First-principles data

[HSE06] ordered CdSe₀.₈Te₀.₂ (R3m, rhombohedral): calculated lowest direct band-gap energy E_dir = 0.862 eV; vs experimental value: CdSe0.8Te0.2 (alloy, P63mc): band gap 1.56 eV (film, optical absorption)
[HSE06] SrAl2S4 (I422), -1.6% biaxial strain in the (110) plane: calculated lowest direct band-gap energy E_dir = 4.938 eV, strain energy per atom = 3.738 meV/atom, half-trace of the in-plane stress tensor (compression negative) = -1.616 GPa
[HSE06] cubic ZnTe: calculated lowest direct band-gap energy E_dir = 2.250 eV; vs experimental value: band gap 2.26 eV (298 K)
[HSE06] In₂O₃ (P6₃/mmc, hexagonal), P = 4 GPa: calculated lowest direct band-gap energy E_dir = 2.839 eV; vs experimental value: In2O3 (Ia-3) at ambient pressure: band gap 2.95 eV (ceramic, diffuse reflectance)
[r²SCAN+D3(BJ)] Zr2SnPtSe8 (P3m1), +2% biaxial strain in the (0001) plane: calculated lowest direct band-gap energy E_dir = 0.909 eV
[HSE06] InAl3P2As2 (P-4m2), +1% uniaxial strain along [110]: calculated lowest direct band-gap energy E_dir = 2.014 eV
[r2SCAN] CaMg5As4 (P-3m1): calculated lowest direct band-gap energy E_dir = 1.913 eV
[HSE06] MgCd3Te4 (R3m): calculated lowest direct band-gap energy E_dir = 1.825 eV
[DD-RSH-CAM] RbBeAs (P-6m2): calculated lowest direct band-gap energy E_dir = 1.740 eV
[HSE06+D3(BJ)] V₂S₅ (P2₁/m, monoclinic), +1% (001) biaxial strain, out-of-plane dimension fixed: calculated lowest direct band-gap energy E_dir = 0.565 eV, strain energy per atom = 1.832 meV/atom, half-trace of the in-plane stress tensor (compression negative) = 1.426 GPa
[r2SCAN] ZnNaRbS₂ (C2/c, monoclinic), lattice fixed to that of CsNaZnS₂: calculated lowest direct band-gap energy E_dir = 2.727 eV
[HSE12s] Ca4Mg2BiAsSb2 (Pm): calculated lowest direct band-gap energy E_dir = 1.013 eV
[SCAN+rVV10] Tl₂Au₂I₃Br₅ (P1, triclinic), (001)-plane biaxial strain: -1.5%: calculated lowest direct band-gap energy E_dir = 0.800 eV
[CAM-B3LYP] Ga₂In₂PAs₃ (P3m1, trigonal), +1.2% [0001] uniaxial strain: calculated lowest direct band-gap energy E_dir = 2.646 eV, strain energy per atom = 1.610 meV/atom, uniaxial stress (tension positive) = 1.729 GPa
[CAM-B3LYP] hexagonal GaInO₃ (P6₃/mmc, hexagonal), (11-20)-plane biaxial strain: +0.8%: calculated lowest direct band-gap energy E_dir = 6.547 eV; vs experimental value: unstrained GaInO3 (β-Ga2O3 type, C2/m): band gap 3.3 eV (approximate)
[DD-RSH-CAM] MgBaS₂ (Cmcm, orthorhombic): calculated lowest direct band-gap energy E_dir = 4.091 eV
[PBEsol] SiO₂ (C2, monoclinic), +0.75% [100] uniaxial strain: calculated lowest direct band-gap energy E_dir = 5.740 eV; vs experimental value: unstrained SiO2 (P42/mnm): optical gap 8.75 eV (single crystal, 290 K, optical absorption threshold)
[DD-PBE0] WCdBa₂O₆ (I4/m, tetragonal), P = 6 GPa: calculated lowest direct band-gap energy E_dir = 5.361 eV
[DD-RSH-CAM] ZnAgRbS₂ (C2/c, monoclinic): calculated lowest direct band-gap energy E_dir = 2.848 eV; vs experimental value: ZnAgRbS2 (alloy, I4/mmm): band gap 2.05 eV (UV-vis diffuse reflectance)
[HSE06] Hg₂Cu₄SiGeS₈ (Pm, monoclinic): calculated lowest direct band-gap energy E_dir = 1.468 eV
[PBEsol] Al3P2As (I-4m2), -0.5% biaxial strain in the (110) plane: calculated lowest direct band-gap energy E_dir = 1.712 eV
[r2SCAN] GeSi5 (Imm2), on the lattice of SnSi5: calculated lowest direct band-gap energy E_dir = 1.377 eV
[r²SCAN+D3(BJ)] PtSSe (R-3m, rhombohedral), shear strain of +3.6% between the [1-100] and [0001] directions: calculated lowest direct band-gap energy E_dir = 0.961 eV
[revPBE0] Al₄BAs₅ (R3m, rhombohedral): calculated lowest direct band-gap energy E_dir = 1.808 eV